1. cubic Ca2PdAu (Fm-3m), biaxially strained by +1% in the (110) plane, cell otherwise fixed: hybrid DFT (HSE06) (remark: without LO-TO splitting) highest zone-center phonon frequency 205 cm⁻¹
2. tetragonal CuGa2AsS2 (I-4m2), +1% strain applied along the [100] axis: DFT (r2SCAN) (remark: without LO-TO splitting) highest zone-center phonon frequency 346 cm⁻¹
3. orthorhombic In4BPAs4 (Imm2): PET-OMat-S (machine-learned potential) (remark: without LO-TO splitting) highest zone-center phonon frequency 488 cm⁻¹
4. rhombohedral Sr2Pd3Ge (R-3m): SevenNet-l3i5 (machine-learned potential) (remark: without LO-TO splitting) highest zone-center phonon frequency 181 cm⁻¹
5. orthorhombic aluminum orthotantalate (AlTaO4) (Cmmm): HISS (remark: without LO-TO splitting) highest zone-center phonon frequency 894 cm⁻¹
6. BaMgTiSe4 (P4/nbm): DFT (r2SCAN) (remark: without LO-TO splitting) highest zone-center phonon frequency 381 cm⁻¹
7. orthorhombic BAl2P3 (Immm): hybrid DFT (HSE06) (remark: without LO-TO splitting) highest zone-center phonon frequency 364 cm⁻¹
8. tetragonal KLiSe (P4/nmm): DFT-PBEsol (remark: without LO-TO splitting) highest zone-center phonon frequency 370 cm⁻¹
9. rhombohedral CaZrN2 (R-3m): DFT (r2SCAN) (remark: without LO-TO splitting) highest zone-center phonon frequency 615 cm⁻¹
10. orthorhombic VMoSi2 (Pmm2): r²SCAN+rVV10 (remark: without LO-TO splitting) highest zone-center phonon frequency 450 cm⁻¹
11. Pb3CdSTe3 (R3m): DFT-PBEsol (remark: without LO-TO splitting) highest zone-center phonon frequency 186 cm⁻¹
12. MoAs2 (C2/m), +1.6% biaxial strain in the (001) plane: DFT (r2SCAN) (remark: without LO-TO splitting) highest zone-center phonon frequency 287 cm⁻¹
13. rhombohedral CrAlCl6 (R-3): hybrid DFT (HSE06) (remark: without LO-TO splitting) highest zone-center phonon frequency 340 cm⁻¹
14. orthorhombic dilithium oxide (Li2O) (Pnma), +2.4% (001) biaxial strain: DFT-PBEsol (remark: without LO-TO splitting) highest zone-center phonon frequency 654 cm⁻¹ [lab value: unstrained Li2O (antifluorite, Fm-3m): highest zone-centre phonon 520 cm⁻¹ (powder, Raman spectroscopy)]
15. monoclinic KSnFI2 (P21/m): SevenNet-l3i5+D3(BJ) (machine-learned potential) (remark: doubtful: it relaxed to a cell whose proportions differ from the given one's by over 8%; without LO-TO splitting) highest zone-center phonon frequency 327 cm⁻¹
16. Ca4MgTe5 (Immm), +2% biaxial strain in the (001) plane, other dimensions held: DFT (r2SCAN) (remark: without LO-TO splitting) highest zone-center phonon frequency 207 cm⁻¹
17. tetragonal CoPd3 (P4/mmm), -1% (001) biaxial strain: MEAM (force field) (remark: without LO-TO splitting) highest zone-center phonon frequency 290 cm⁻¹
18. trigonal ordered Hg0.25Cd0.75S0.25Te0.75 (P3m1), fixed HgZn3STe3 cell: DFT (r2SCAN) (remark: without LO-TO splitting) highest zone-center phonon frequency 316 cm⁻¹
19. Zr3NiCu2Al3 (P-62m): EAM (force field) (remark: without LO-TO splitting) highest zone-center phonon frequency 348 cm⁻¹
20. trigonal MgZn2SeTe2 (P3m1): DFT-PBEsol (remark: without LO-TO splitting) highest zone-center phonon frequency 310 cm⁻¹
21. SrMgSb (I4/mmm), on the lattice of CaMgSb: DFT (r2SCAN) (remark: without LO-TO splitting) highest zone-center phonon frequency 262 cm⁻¹
22. trigonal PtPbPO6 (P312): hybrid DFT (HSE06) (remark: without LO-TO splitting) highest zone-center phonon frequency 730 cm⁻¹
23. Li2TiCl6 (R-3), on the lattice of Li2HfCl6: r²SCAN+D3(BJ) (remark: without LO-TO splitting) highest zone-center phonon frequency 373 cm⁻¹
24. chalcopyrite-type CuPN2: DFT-PBEsol (remark: without LO-TO splitting) highest zone-center phonon frequency 980 cm⁻¹
25. tetragonal TaCuZn2 (P4/mmm): PET-OMAD-S (machine-learned potential) (remark: without LO-TO splitting) highest zone-center phonon frequency 226 cm⁻¹
26. monoclinic Y2C3N6 (C2/m), -2.4% (001) biaxial strain: DFT (r2SCAN) (remark: without LO-TO splitting) highest zone-center phonon frequency 2123 cm⁻¹
27. monoclinic K2HgSiSSe3 (Cm): DFT-PBEsol (remark: without LO-TO splitting) highest zone-center phonon frequency 486 cm⁻¹
28. Ga5N4P (Imm2): DFT (r2SCAN) (remark: without LO-TO splitting) highest zone-center phonon frequency 669 cm⁻¹
29. A15 Ta3Au, -0.5% (001) biaxial strain: DFT-PBEsol (remark: without LO-TO splitting) highest zone-center phonon frequency 207 cm⁻¹
30. tetragonal AgCu2SbO4 (I-42m): DFT-PBEsol (remark: without LO-TO splitting) highest zone-center phonon frequency 549 cm⁻¹
31. monoclinic HfSn2PtS8 (C2/m): PET-OMAD-S (machine-learned potential) (remark: without LO-TO splitting) highest zone-center phonon frequency 329 cm⁻¹
32. MgHfPd2 (Fm-3m), +1% biaxial strain in the (111) plane: DFT-PBEsol (remark: without LO-TO splitting) highest zone-center phonon frequency 272 cm⁻¹